DFT results

* Li2Sr3Nb4O13 in I4/mmm, #139: r²SCAN+rVV10 net moment 0.00 μB/atom
* TbMnSi in Pnma, #62: r²SCAN bulk modulus 84 GPa
* Mg4VO5 in I4/m, #87: r²SCAN+U, with HSE06's ε∞ highest vibration at Γ, with the longitudinal shift 705 cm⁻¹, largest principal refractive index 1.85
* rutile-type vanadium difluoride: r²SCAN energy of formation -3.04 eV/atom
* LiVF3 in R3c: r²SCAN+U shear modulus 32 GPa, Young's modulus 84 GPa
* Sc2WO6 (110) in P42/mnm, #136: r²SCAN ionization energy 7.36 eV
* rock salt scandium(III) nitride: G0W0@r²SCAN, with spin-orbit coupling where it matters, at 300 K density-of-states mass of the holes by G0W0 0.95 mₑ
* BiAs in R3m: r²SCAN+rVV10, at 300 K with vibrations volume at 300 K with vibrations by r2SCAN 28.13 Å³ per atom
* Cu2BS3 in Cmc21, #36: r²SCAN energy of formation -0.40 eV/atom
* Mg2HgCdSe4 in I-42m, #121: r²SCAN+rVV10 lattice thermal conductivity in its best direction at 300 K by the Boltzmann equation in r2SCAN 2.23 W/(m K)
* TlPaO3 in Pm-3m, #221: r²SCAN shear modulus 61 GPa, Young's modulus 161 GPa
* D019 Ti3In in P63/mmc, #194: G0W0@r²SCAN lifetime of electrons at 2 eV by G0W0 3.4 fs, inelastic mean free path of electrons at 2 eV by G0W0 0.6 nm, inelastic mean free path of electrons at 5 eV by G0W0 0.3 nm, lifetime of holes at 2 eV by G0W0 2.4 fs, inelastic mean free path of holes at 2 eV by G0W0 0.6 nm
* CuCrHfSe4 in Imma, #74: r²SCAN free path beyond which half of the heat is carried at 300 K by the Boltzmann equation in r2SCAN 115.8 nm, share of the heat-carrying phonons' scattering that is by four-phonon collisions at 300 K by the Boltzmann equation in r2SCAN 9.9 %
* SrNi2Al9 in P6/mmm, #191: r²SCAN width of the hyperbolic range of photon energy 0.00 eV, chroma C* 2, lightness L* 85, redness a* -2, yellowness b* 1, least plasma energy over polarisations 3.90 eV
* V6C5 in P3112, #151: r²SCAN volume 9.7 Å³/atom; vs expt.: volume = 9.79 Å³/atom (diffraction)
* ZnInGaSe4 in I-4: r²SCAN+rVV10 lattice thermal conductivity along a at 300 K by the Boltzmann equation in r2SCAN 6.33 W/(m K), lattice thermal conductivity along b at 300 K by the Boltzmann equation in r2SCAN 6.33 W/(m K), lattice thermal conductivity along c at 300 K by the Boltzmann equation in r2SCAN 6.15 W/(m K), free path beyond which half of the heat is carried at 300 K by the Boltzmann equation in r2SCAN 81.8 nm, mean lattice thermal conductivity with one isotope of each element at 300 K by the Boltzmann equation in r2SCAN 6.42 W/(m K), share of the heat-carrying phonons' scattering that is by four-phonon collisions at 300 K by the Boltzmann equation in r2SCAN 8.6 %